Simulation summary

We ran r2SCAN on InSnTe<sub>2</sub> [P4/mmm] (-1% biaxial strain parallel to (001)) (remark: without LO-TO splitting) and found that its ω<sub>max</sub>(Γ) is 92 cm^-1.
When ScGe2TaO6 [Fm-3m] is calculated with SevenNet-l3i5 (machine-learned potential), the formation energy is -1.95 eV per atom.
We ran PBEsol on B<sub>8</sub>CrMo [C2/m] and found that its lattice parameter a is 7.427 Å, its lattice constant b is 2.889 Å, its c lattice constant is 7.402 Å, its ρ is 4.956 g/cc, its nearest-neighbor distance averaged over all atoms is 1.826 Å and its conventional unit-cell parameter β is 98.49 degrees.
When Al<sub>2</sub>Cu [P4/mmm] is calculated with EAM (force field), the mean atomic volume is 17.3 Å3/atom. In experiments on Al2Cu (I4/mcm), the volume is 14.96 Å³/atom (diffraction).
When Rb<sub>2</sub>MoO<sub>4</sub> (dirubidium molybdate) [Fd-3m] is calculated with HSE06@PBE, the theoretical minimum vertical band gap is 6.455 eV.
We ran LAK on Ba<sub>3</sub>O<sub>2</sub>Se [P-3m1] and found that its formation energy is -2.53 eV per atom.
When Al<sub>2</sub>LuO<sub>6</sub>Y [P4/mmm] is calculated with PBEsol, the m<sub>e</sub>* is 0.45 m₀.
We ran WC on Ta10Ge3Si3 [Fmm2] (-1% uniaxial strain along [100]) and found that its D(E) averaged from about 0.4 eV below to about 0.4 eV above E<sub>F</sub> is 0.373 states/eV per atom.
When BaMgOTe [R3m] is calculated with SevenNet-l3i5+D3(BJ) (machine-learned potential) (remark: without LO-TO splitting), the ω<sub>max</sub>(Γ) is 308 cm^-1.
When L12 InMg<sub>3</sub> is calculated with PBE, the Poisson's ratio (Voigt–Reuss–Hill average) is 0.295, the speed of sound (longitudinal, polycrystalline) is 4.327 km/s, the shear sound speed (polycrystalline) is 2.332 km/s and the Debye characteristic temperature from elastic data is 273.1 K.
When Ba<sub>4</sub>O<sub>15</sub>PbZr<sub>5</sub> [Cmmm] is calculated with r2SCAN0, the theoretical band gap is 5.77 eV.
We ran CHGNet 0.3.0 (machine-learned potential) on HfTi2VO8 [Pmmm] (-2% uniaxial strain along [001]) and found that its energy relative to the unstrained structure is 4.739 meV atom⁻¹ and its uniaxial stress (tension positive) is -6.915 GPa.
We ran GFN1-xTB (tight binding) on Ga7InP8 [P3m1] and found that its mean atomic volume is 22.8 Å3/atom.
We ran r2SCAN on CdS (cadmium monosulfide) [P6<sub>3</sub>mc] and found that its theoretical band gap is 1.57 eV. Experiment gives CdS (zincblende, F-43m) a band gap of 2.53 eV (0 K, direct).
We ran PBEsol on Au<sub>2</sub>Li [P6/mmm] and found that its formation energy is -0.30 eV per atom.
We ran PBEsol on Zn3HgSe4 [Pm] and found that its ρ is 6.210 g/cc, its nearest-neighbor distance averaged over all atoms is 2.461 Å, its lattice parameter a is 6.677 Å, its lattice constant b is 4.048 Å, its c lattice constant is 7.049 Å and its conventional unit-cell parameter β is 90.05 degrees.